[BEEF-vdW] ordered Zr0.5Ti0.5Se2 (P2/m) (remark: doubtful: it relaxed to a cell whose proportions differ from the given one's by over 8%): lowest q = 0 optical phonon frequency ν_opt (minus sign if imaginary) = -93.32 cm⁻¹
[hybrid DFT (HSE06)] AlHfIrMg (F-43m): calculated bandgap = 1.5 eV
[optPBE-vdW] Al3In2N3P2 (R3m): heat of formation = -0.5 eV atom⁻¹
[DFT (PBEsol)] Ag2GeS3 (Cmc21) (remark: without LO-TO splitting): highest optical phonon frequency at Γ = 402 cm⁻¹
[hybrid DFT (HSE06)] F2IRb (P63/mmc), using the CsIF2 cell parameters: calculated bandgap = 3.7 eV
[DFT (PBEsol)] ordered In0.25Ga0.75N (Pmm2) (remark: doubtful): static εr = 12
[DFT (PBEsol)] Ga4AlInN2As4 (P1): volume per atom = 19 Å^3/atom
[DFT (r2SCAN)] GaNiPdTi (F-43m): heat of formation = -0.6 eV atom⁻¹
[DD-RSH-CAM] GaTaO4 (gallium orthotantalate) (Cmmm), +2% uniaxial deformation along [010]: calculated bandgap = 4.6 eV; vs experiment: unstrained GaTaO4 (P2/c): band gap 4.61 eV (powder, diffuse reflectance)
[DFT (r2SCAN)] MgZnSn2As4 (I-4), +2% biaxial strain in the (100) plane: cell length c = 12.14 Å, theoretical density = 4.834 g/cm3, avg. NN distance rNN = 2.546 Å, minimum distance from Zn to its nearest neighbors = 2.496 Å, distance from zinc to the furthest atom in its first coordination sphere = 2.498 Å, strain perpendicular to the (100) plane = -2.226 %
[MACE-MPA-0 (machine-learned potential)] Al4N3P (P3m1): lowest q = 0 optical phonon frequency ν_opt (minus sign if imaginary) = 106.5 cm⁻¹
[TASK] Hg2MgTe4Zn (R3m): calculated Eg^dir = 0.672 eV
[DFT (r2SCAN)] AlHfNbO6 (P-31c): heat of formation = -3.1 eV atom⁻¹
[DFT (PBEsol)] ZrWV4 (F-43m): volume per atom = 15 Å^3/atom
[HSE12s] AgAlIrZr (F-43m): volume per atom = 17 Å^3/atom
[r2SCAN+D3(BJ)] Hg2AsI2 (P-1), at 6 GPa: calculated bandgap = 0.9 eV
[TASK] LiZnP (lithium zinc phosphide) (F-43m), 12 GPa: calculated Eg^dir = 3.784 eV
[SevenNet-l3i5 (machine-learned potential)] Cu2MgSr (R3m): lowest q = 0 optical phonon frequency ν_opt (minus sign if imaginary) = 67.48 cm⁻¹
[r2SCAN+D3(BJ)] GaIn3Se2Te2 (R3m): a-axis lattice constant = 4.109 Å, cell length c = 51.34 Å, theoretical density = 5.491 g/cm3, avg. NN distance rNN = 2.695 Å, minimum distance from Se to its nearest neighbors = 2.574 Å, distance from selenium to the furthest atom in its first coordination sphere = 2.662 Å
[SCAN] RbS2Sc (P63/mmc): volume per atom = 24 Å^3/atom; vs experiment: RbS2Sc (R-3m): volume 23.98 Å³/atom (293 K, diffraction)
[evGW0@r2SCAN] N2SrZr (R-3m): calculated Eg^dir = 1.403 eV
[PET-MAD-S 1.6 (machine-learned potential)] ZrPdAuSn (F-43m) (remark: without LO-TO splitting): highest optical phonon frequency at Γ = 139 cm⁻¹
[DFT (LDA)] BaCuAs2 (Cmcm), -1% biaxial strain in the (001) plane: DOS near EF (about ±0.2 eV) = 0.346 states/eV per atom
[vdW-DF-C09] ordered Ni5Sn0.5Ge0.5 (C2/m) (remark: doubtful: it includes the strain energy of another functional's geometry): heat of formation = -0.1 eV atom⁻¹
[DFT (PBEsol)] Au8Mo (I4/mmm): lowest q = 0 optical phonon frequency ν_opt (minus sign if imaginary) = 51.32 cm⁻¹
[RS-DDH] AgS4Sn2Y (P2/m): calculated bandgap = 1.0 eV
[RS-DDH] Sr2Sb2O7 (Imma), -2.4% biaxial strain in the (001) plane, other dimensions held: calculated bandgap = 4.7 eV; vs experiment: unstrained Sr2Sb2O7 (Imma): band gap 3.86 eV
[hybrid DFT (HSE06)] BeGeN2 (I-42d): a-axis lattice constant = 4.166 Å, cell length c = 8.417 Å, theoretical density = 4.985 g/cm3, avg. NN distance rNN = 1.790 Å
[DFT (PBEsol)] Al3GeSr2 (R-3m): heat of formation = -0.4 eV atom⁻¹
[DFT (PBEsol)] HfPtZn4 (P6/mmm): c33 = 240.9 GPa, c44 = 47.63 GPa, unscreened plasma energy averaged over polarisation directions = 4.690 eV, Drude plasma frequency for light polarized in the basal plane = 4.370 eV, ωp ∥ c = 5.273 eV, direction-averaged ρλ = 16.33 10⁻¹⁶ Ω m²
[rev-vdW-DF2] Ge5SrTe6 (C2/m): CBM effective mass = 0.13 m_e
[DFT (LDA)] Cu3GeLa4 (Pmm2), (001) in-plane biaxial strain of +2.4%: DOS near EF (about ±0.2 eV) = 1.116 states/eV per atom